When B19 PtTi (+4.5% axial strain along [001] at fixed cross-section) is calculated with PBEsol+DMFT, the largest paramagnetic-state d-shell local moment at long times is 0.215 μ_B, the largest instantaneous d-electron local moment is 1.615 μ_B and the mass enhancement factor is 1.205. We ran DFT-HSE06 on Sn4SeTe3 in Pmmm and found that its ΔH_f is -0.29 eV per atom. When CaO2 in C2/c, no. 15 (+2% [010] uniaxial strain) is calculated with PET-MAD-S 1.6 (machine-learned potential), the V/N is 12.4 Å³/atom. We ran DFT-HSE06 on AgGaTe2 in I-42d and found that its calculated band gap E_g is 1.18 eV. Experiment gives it a band gap of 1.36 eV. When Ga4Mn in Im-3m, no. 229 is calculated with rSCAN, the calculated band gap E_g is 0.00 eV. In experiments on Ga4Mn (Im-3m), the band gap is 0 eV (a metal, no gap). We ran r²SCAN+D3(BJ) on GeN4O2Ti3 in P1, no. 1 (remark: doubtful) and found that its average electron effective mass is 2.47 m₀. When LaAgOSe in P4/nmm is calculated with PBEsol+D3 (remark: without LO-TO splitting), the maximum zone-center phonon frequency (no LO-TO splitting) is 448 cm-1. We ran WC on Al3AsGaP3 in Pmm2, no. 25 and found that its ΔH_f is -0.51 eV per atom. We ran optB88-vdW on BaGaSi in P-6m2, no. 187 and found that its V/N is 26.8 Å³/atom. We ran DFT-r2SCAN on AsLa2Ni2Si in P-6m2, no. 187 and found that its ρ_ab (phonon-limited, 300 K) is 24.89 μΩ·cm, its phonon-limited resistivity along the c axis at room temperature is 587.3 μΩ·cm, its electron-phonon mass enhancement parameter λ is 0.270 and its electron mean free path λ (300 K) is 7.590 nm. When Bi2CaCdCs2 in P-4m2, no. 115 is calculated with PET-OMAD-S (machine-learned potential), the c44 is 6.73 GPa, the Poisson's ratio (Voigt–Reuss–Hill average) is 0.253, the longitudinal wave velocity of the polycrystalline aggregate is 2.185 km s⁻¹, the transverse sound velocity v_t of the polycrystalline aggregate is 1.256 km s⁻¹ and the Debye temperature from elastic constants is 121.8 K. We ran PET-MAD-S 1.6 (machine-learned potential) on FrO4Rb2Ta in I-42m, no. 121 (biaxial ε_∥ = -1%, (001) plane) and found that its E(ε) − E(0) is 0.486 meV/atom and its mean biaxial stress (tension positive) is -0.363 GPa. When CdCu2Se2SnTe2 in Fmm2, no. 42 is calculated with DFT-HSE06, the V/N is 27.6 Å³/atom. When BaGa2Sn3 in P6/mmm is calculated with DFT-HSE06, the calculated band gap E_g is 0.00 eV. We ran MACE-MPA-0 (machine-learned potential) on NaSr2InI6 in R3 and found that its ΔH_f is -1.51 eV per atom. We ran DFT-PBEsol on NaO2Sc in R-3m, no. 166 (under 12 GPa) and found that its D(E) averaged from about 0.2 eV below to about 0.2 eV above E_F is 0.806 states/eV per atom and its avg. Fermi velocity v_F is 1.878 10⁵ m/s. We ran r²SCAN0 on ferroelectric orthorhombic HfO2 (biaxial ε_∥ = -2%, (001) plane) and found that its calculated minimum direct band gap is 7.281 eV. In the lab, unstrained HfO2 (monoclinic, P21/c) shows a smallest direct gap of 5.61 eV (powder, 300 K, diffuse reflectance). When Ge2SSn2Te3 in Pm, no. 6 is calculated with DFT-r2SCAN (remark: doubtful: it includes the strain energy of another functional's geometry), the ΔH_f is -0.17 eV per atom. We ran DFT-HSE06 on Cu2NaTe2Tl in P-3m1, no. 164 and found that its calculated band gap E_g is 1.07 eV. We ran TPSSh on GeO4Ti in Cmmm, no. 65 (under 10 GPa) and found that its calculated band gap E_g is 2.36 eV. When AcRbSeTe in R3m, no. 160 is calculated with optB88-vdW, the ΔH_f is -1.73 eV per atom. When Te5Se in P1 is calculated with DFT-PBEsol, the ρ is 6.487 g cm⁻³, the mean nearest-neighbour distance is 2.801 Å, the lattice parameter a is 4.260 Å, the unit cell dimension b is 7.189 Å, the length of lattice vector c is 7.237 Å and the mean Te–neighbor distance (2 nearest neighbors) is 2.861 Å. We ran HSE12 on CuInSn in P42/mmc and found that its calculated band gap E_g is 0.00 eV. We ran DFT (LDA) on Mg3CdAt8 in I-42m and found that its calculated band gap E_g is 1.47 eV. We ran DFT-PBEsol on CuYZn4 in R3m, no. 160 (remark: without LO-TO splitting) and found that its maximum zone-center phonon frequency (no LO-TO splitting) is 262 cm-1. We ran PET-OMAD-S (machine-learned potential) on Ag2GaBS4 in I-4 and found that its V/N is 18.3 Å³/atom. We ran DFT-r2SCAN on HfZr3Zn2 in P4mm and found that its ΔH_f is -0.20 eV per atom. We ran N12 on MoNbTiZn in P4mm, no. 99 (-2% [001] uniaxial strain) and found that its D(E) averaged from about 0.2 eV below to about 0.2 eV above E_F is 0.830 states/eV per atom, its avg. Fermi velocity v_F is 2.897 10⁵ m/s, its E(ε) − E(0) is 3.451 meV/atom and its uniaxial tensile stress (negative in compression) is -3.249 GPa. When In2N7Sc3Y2 in R3m, no. 160 (biaxial ε_∥ = -3%, (0001) plane) is calculated with PET-OMat-S (machine-learned potential), the E(ε) − E(0) is 29.83 meV/atom and the mean biaxial stress (tension positive) is -13.00 GPa. When L12 ZrAl3 in Pm-3m is calculated with r²SCAN-L, the V/N is 16.9 Å³/atom. In the lab, ZrAl3 (I4/mmm) shows a volume of 17.28 Å³/atom (diffraction). We ran DFT-PBEsol on CdPd2V in P4/mmm, no. 123 (remark: without LO-TO splitting) and found that its maximum zone-center phonon frequency (no LO-TO splitting) is 276 cm-1. We ran vdW-DF-C09 on AgAuLaPt in R3m, no. 160 and found that its D(E) averaged from about 0.2 eV below to about 0.2 eV above E_F is 0.350 states/eV per atom and its avg. Fermi velocity v_F is 6.210 10⁵ m/s.